| formula | space group | system | theory | remark | result | experiment |
|---|---|---|---|---|---|---|
| CaMg4Pd2 | P42/mnm | - | DFT-r2SCAN | - | DOS near E_F (about ±0.4 eV) 0.401 states/eV per atom | - |
| Cs3IrF6 | C2/m | neutral Cs vacancy (9-fold site), 30-atom cell | DFT-r2SCAN | - | average outward movement of the atoms coordinating the defect site -0.020 Å; maximum host-atom displacement 1.376 Å | - |
| Ag-Al compound Ag8Al3 | C2/m | - | rev-vdW-DF2 | doubtful: it includes the strain energy of another functional's geometry | formation energy from the elements -0.07 eV/atom | - |
| ordered Ta0.5Nb0.5C | P-3m1 | Cl on the C site (next to 4 Nb and 1 Ta), 1 out of 16 | DFT-PBEsol | doubtful | energy of substitution 2.68 eV | - |
| Ag4Sn2Se5 | C2/m | Bi substituting for Sn, 1 in 6 | r2SCAN-L | - | DOS near E_F (about ±0.4 eV) 0.439 states/eV per atom | - |
| B3PAsSb(010) slab | Cm | thickness t = 5.1 Å | DFT-PBEsol | - | vacuum work function 5.33 eV | - |
| YAgS2 (yttrium silver sulfide) | C2 | (100) surface, thickness t = 16.6 Å | TASK | - | electron affinity 3.77 eV | - |
| HfTe (hafnium telluride) | P-6m2 | (11-20) surface, thickness t = 5.5 Å | TM | - | vacuum work function 3.74 eV | - |
| KHg2AlS4 (potassium mercury aluminum sulfide) | I222 | neutral K interstitial, 32-site supercell, all Δμ = 0 relative to the elemental phases | MACE-MPA-0 (machine-learned potential) | - | defect formation enthalpy ΔH_f -1.08 eV | - |
| Ta-Mn-Fe-Sn compound TaMnFeSn | F-43m | neutral Mn monovacancy, 32-atom host supercell | DFT-r2SCAN | doubtful: the moment doesn't fit the electron count, so bands are partly filled on this k-mesh | computed occupied-unoccupied gap 0.000 eV | - |
| ordered Mg0.5Zn0.5Se | Cm | neutral Mg monovacancy (site 2 of 2), 32-atom supercell under +0.8% (10-10) biaxial strain ({211} of the parent cubic lattice) | DFT (LDA) | - | computed largest gap near E_F 1.390 eV; computed occupied-unoccupied gap 0.000 eV | - |
| Hf4ZrTiS2Se10 | P1 | - | DFT (LDA) | doubtful: it includes the strain energy of another functional's geometry | formation energy from the elements -1.40 eV/atom | - |
| Hf2Nb2CN2 | C2 | B on the C site, 1 out of 5 | r2SCAN+SOC | - | DOS near E_F (about ±0.4 eV) 0.416 states/eV per atom | - |
| Sr-Mg-Zn-Ga compound SrMgZnGa2 | I-4m2 | (100) surface, thickness t = 8.7 Å | r2SCAN+D3(BJ)-ATM | - | DOS near E_F (about ±0.2 eV) 0.484 states/eV per atom | - |
| Ti-V-Ir compound TiV2Ir | F-43m | (110) surface, thickness t = 8.5 Å | PET-OMat-S (machine-learned potential) | - | surface formation energy 2.34 J/m² | - |
| ordered Rb0.5K0.5IO3 | Pm | neutral interstitial H atom, 30-atom host supercell | DFT-HSE06 | - | computed largest gap near E_F 4.127 eV; computed occupied-unoccupied gap 4.127 eV; total spin magnetic moment of the cell 1 μB | - |
| CuRh2O4 | Fd-3m | neutral Cu vacancy, 28-atom cell, from the pure elements | DFT-HSE06 | doubtful: it includes the strain energy of another functional's geometry | defect formation enthalpy ΔH_f 2.23 eV | - |
| Sn6CGe5 | P1 | Si on the Ge site (site 5 of 5), 1 out of 10 | DFT-HSE06 | - | DOS near E_F (about ±0.4 eV) 0.117 states/eV per atom | - |
| Si4C | C2/m | neutral Si vacancy (site 2 of 4), 30-atom cell | DFT-r2SCAN | - | DOS near E_F (about ±0.4 eV) 0.246 states/eV per atom | - |
| Mg6Ga2N (magnesium gallium nitride) | Fm-3m | (111) surface, thickness t = 9.9 Å | rev-vdW-DF2 | doubtful: it includes the strain energy of another functional's geometry | surface formation energy 0.74 J/m² | - |
| La2Ta2O5Se2(101) slab | I4/mmm | thickness t = 8.0 Å | DFT-HSE06 | - | computed energy band gap 0.55 eV | - |
| ordered BiSbS1.5Se1.5 | - | neutral S on the Bi site (3-fold site) in a sheet, 30-atom host supercell | PBEsol+D3(BJ) | - | total spin magnetic moment of the cell 1 μB; largest atomic spin magnetic moment 0.216 μB | - |
| paraguanajuatite (Bi2Se3) | - | K on the Bi site, 1 out of 14 | r2SCAN+D3(BJ) | - | energy of substitution 0.14 eV | - |
| Zr2CrZn | P4/mmm | (110) surface, 11.5 Å film | DFT-HSE06 | - | DOS near E_F (about ±0.2 eV) 0.509 states/eV per atom; degree of spin polarisation around E_F -30.00 %; largest atomic spin magnetic moment 3.686 μB | - |
| ordered In0.125Ga0.875Sb | Pmm2 | neutral Sb monovacancy (site 2 of 6), 32-site supercell, all Δμ = 0 relative to the elemental phases | DFT-HSE06 | doubtful: it includes the strain energy of another functional's geometry | defect formation enthalpy ΔH_f 2.81 eV | - |
| Mg2CuAs2O8 | P-1 | neutral Cu on the As site, 26-atom host supercell | DFT-PBEsol | - | total spin magnetic moment of the cell 2 μB; largest atomic spin magnetic moment 0.885 μB | - |
| CuAl2-type FeGe2(100) slab | - | thickness t = 11.6 Å | DFT-PBEsol | - | computed energy band gap 0.00 eV | bulk FeGe2 (I4/mcm): band gap 0 eV (metallic, no gap) |
| Hf2NbCN2 | I4mm | Ta substituting for Hf (next to 4 C and 2 N), 1 in 10 | optB88-vdW | doubtful: it includes the strain energy of another functional's geometry | energy of substitution 1.00 eV | - |
| ScO (scandium oxide) | R-3m | Ta on the Sc site (6-fold site), doped with 7.14% tantalum | DFT-HSE06 | - | computed occupied-unoccupied gap 0.081 eV | - |
| delta-Sb2Te | - | S on the Te site (3-fold site), 1 out of 12 | DFT-r2SCAN | doubtful: it includes the strain energy of another functional's geometry | energy of substitution -0.04 eV | - |
| Au4AlP10 | R3m | neutral Al-on-Au antisite (4-fold site), 30-atom cell, from the pure elements | LAK | doubtful: it includes the strain energy of another functional's geometry | defect formation enthalpy ΔH_f 0.14 eV | - |
| V-Cr compound V13Cr3 | Amm2 | neutral vanadium on the Cr site (next to 1 Cr and 7 V), 32-atom host supercell | DFT-r2SCAN | - | DOS near E_F (about ±0.4 eV) 1.365 states/eV per atom | - |